1. C13H9NSe in P212121, No. 19: MACE-MPA-0+D3(BJ) (machine-learned potential) (remark: doubtful: it relaxed to a cell whose proportions differ from the given one's by over 8%) average volume per atom 11.1 A^3/atom [lab value: volume = 10.91 Å³/atom (163 K, diffraction)]
2. ordered Ga2.5Al0.5N2P in R3, No. 146: PET-OMAD-S (machine-learned potential) average volume per atom 13.8 A^3/atom